DFT results

| Formula | Space group | System | experiment | Method | Remark | Result |
|---|---|---|---|---|---|---|
| Li2TiMoO6 | P4/mmm | at 5 gigapascals | - | DFT-PBE | doubtful | average DOS within approximately ±0.2 eV of the Fermi level 0.064 states/eV per atom |
| SrAuBi | P63/mmc | (10-10)-plane biaxial strain: +1%, cell clamped out of plane | - | DFT-HSE06 | doubtful: the step to a band edge, which was taken from another method's bands, may not hold here | theoretical energy band gap 0.00 eV |
| chalcopyrite LiGaTe2 | I-42d | - | - | DFT-PBE | - | average volume per atom 30.8 Å³/atom |
| FeNiB | Ima2 | - | - | DFT-PBEsol | - | average DOS within approximately ±0.2 eV of the Fermi level 0.792 states/eV per atom; spin polarisation near the Fermi level -33.90 %; largest local magnetic moment (spin contribution) 1.814 Bohr magnetons |
| CsRbCl2 | P-3m1 | (0001)-plane biaxial strain: +3%, cell clamped out of plane | - | GW (G0W0 from PBE) | - | theoretical energy band gap 7.53 eV |
| HfZrCl8 | P2 | (001) plane strained biaxially by +0.5% | - | PBE+D3(BJ) | - | first-shell Zr bond distance (max.) 2.680 angstrom; relative change in the (001) interplanar spacing -0.188 % |
| SrMnSi2 | I4/mmm | at 2 GPa | - | MACE-MPA-0 (machine-learned potential) | - | average volume per atom 20.1 Å³/atom |
| Mo6C5 | C2/m | - | - | DFT-PBE | - | average volume per atom 11.5 Å³/atom |
| Rb6V2O7 | P21/c | - | - | PBE+U | - | largest local magnetic moment (spin contribution) 0.940 Bohr magnetons |
| HfMo2 | Fd-3m | - | - | DFT-r2SCAN | - | average DOS within approximately ±0.2 eV of the Fermi level 0.488 states/eV per atom |
| VReS4 | P-6m2 | (0001) plane strained biaxially by +3% | - | PBE+D3(BJ) | - | average DOS within approximately ±0.2 eV of the Fermi level 0.891 states/eV per atom; energy difference ΔE with respect to the unstrained lattice 11.53 meV/atom; avg. in-plane stress (+ = tension) 4.308 GPa |
| TiZrSe2Te2 | - | sheet | - | DFT-HSE06 | doubtful: this k-mesh is coarse for a metal | workfunction 4.80 eV |
| Nb3TaCo12 | R-3m | - | - | SevenNet-0 (machine-learned potential) | - | enthalpy of formation -0.18 eV atom⁻¹ |
| Sr2RuSnO6 | C2/m | +1% axial strain in the [001] direction | - | DFT-PBE | - | first-shell Sn bond distance (max.) 2.102 angstrom; strain averaged over the two transverse directions -0.326 % |
| Hf4CAs4 | I4/mmm | - | - | PET-OMat-S (machine-learned potential) | without LO-TO splitting | maximum zone-center phonon frequency (no LO-TO splitting) 348 1/cm |
| gallium niobate | C2/m | - | - | HSE06@PBE | - | theoretical energy band gap 5.59 eV |
| GaAlAs2 | Cm | -1.5% axial strain in the [100] direction | - | DFT-PBEsol | - | energy difference ΔE with respect to the unstrained lattice 2.034 meV/atom; applied uniaxial stress (σ > 0 for tension) -1.872 GPa |
| LiBr | P63/mmc | - | LiBr (NaCl structure, Fm-3m): band gap = 7.6 eV | GW (G0W0 from PBE) | - | theoretical energy band gap 6.99 eV |
| Na4ZrCO6 | C2 | (010) plane strained biaxially by +3% | - | DFT-PBE | - | energy difference ΔE with respect to the unstrained lattice 3.250 meV/atom; avg. in-plane stress (+ = tension) 1.301 GPa |
| 1T-HfTe2 | P-3m1 | - | - | rev-vdW-DF2 | - | average volume per atom 29.9 Å³/atom |
| NbTi3Si4 | Pmmm | - | - | DFT-PBEsol | - | first-shell Nb bond distance (max.) 2.877 angstrom |
| MnFePd | Cm | - | - | DFT-PBE | - | net magnetic moment μ 0.00 Bohr magnetons per atom |
| TaMoSe4 | - | sheet | - | DFT-PBE | - | a-axis lattice constant 3.406 angstrom; length of lattice vector b 5.908 angstrom; mean nearest-neighbour distance 2.570 angstrom; thickness between the outermost atoms 3.352 angstrom |
| B1 hafnium nitride | - | -1% axial strain in the [001] direction | - | DFT-PBE | - | average DOS within approximately ±0.2 eV of the Fermi level 0.306 states/eV per atom; Fermi velocity averaged over the Fermi surface 10.76 10⁵ m/s; energy difference ΔE with respect to the unstrained lattice 2.213 meV/atom; applied uniaxial stress (σ > 0 for tension) -5.870 GPa |
| InAlP2 | P-4m2 | +0.5% biaxial strain in the (001) plane | - | DFT-PBE | - | εs 12.3 |
| BaCaF2Cl2 | P4mm | +1.6% [001] uniaxial strain, lateral dimensions fixed | - | DFT (LDA) | without LO-TO splitting | maximum zone-center phonon frequency (no LO-TO splitting) 318 1/cm |
| wurtzite magnesium telluride | P63mc | (0001) plane strained biaxially by -1.2% | unstrained MgTe (P63mc): a = 4.54, c = 7.395 Å; unstrained MgTe (wurtzite, P63mc): density = 3.85 g/cm³ | DFT-PBEsol | - | a-axis lattice constant 4.507 angstrom; unit-cell parameter c 7.497 angstrom; mass per unit volume 3.825 g/cm3; mean nearest-neighbour distance 2.773 angstrom; shortest Mg–X distance (X in the first shell) 2.773 angstrom; first-shell Mg bond distance (max.) 2.789 angstrom |
| Pb2TeS | R-3m | - | - | PET-OMat-S (machine-learned potential) | - | average volume per atom 31.0 Å³/atom |
| Al5GaP6 | P31m | (0001)-plane biaxial strain: +1.6%, cell clamped out of plane | - | GFN1-xTB (tight binding) | - | min. optical phonon freq. at Γ (imag. as negative) 89.86 1/cm |
| AlSb | F-43m | - | band gap = 1.58 eV (sphalerite, 300 K, indirect) | DFT-PBE | - | theoretical energy band gap 1.23 eV |
| CaLaScO4 | I4mm | - | - | SevenNet-l3i5+D3(BJ) (machine-learned potential) | - | min. optical phonon freq. at Γ (imag. as negative) -187.4 1/cm |
| Cd8S7Se | P3m1 | - | - | DFT (LDA) | - | theoretical smallest direct gap 0.578 eV |